## Fe2PtMn (space group I4/mmm)
PBEsol results
remark: not the ground state
mass per unit volume: 11.76 g/cc
average nearest-neighbor distance: 2.534 Å
lattice parameter a: 3.584 Å
lattice parameter c: 7.955 Å
average distance from the Mn site to its 12 nearest neighbors: 2.629 Å

## Sn2ZrTe3S2Se (space group P3m1)
PBE+D3(BJ) results
V/N: 26.6 Å³ per atom

## CoAl3 (space group Pm-3m, no. 221), under uniaxial strain of +1.5% in the [111] direction
PBEsol results
lattice parameter a: 3.768 Å
mass per unit volume: 4.341 g/cc
average nearest-neighbor distance: 2.647 Å
d_min(Co–first shell): 2.647 Å
longest center-to-vertex distance in the Co coordination polyhedron: 2.682 Å

## full-Heusler FeCo2Si
PBEsol results
bulk modulus K: 232 GPa

## InN
PBE+D3 results
V/N: 16.0 Å³ per atom
experiment: volume 15.39 Å³/atom (diffraction)

## Li2Ca2Mg2O5 (space group P-3m1, no. 164), in the unit cell of Li2Sr2Mg2O5
HSE06@PBE results
calculated minimum vertical band gap: 5.186 eV

## FeCo2MoO6 (space group R3, no. 146)
PBE+U results
V/N: 10.7 Å³ per atom

## ScPb2SbO6 (space group P4/mmm, no. 123), (100)-plane biaxial strain: +2.4%
PBE results
me*: 0.34 m_0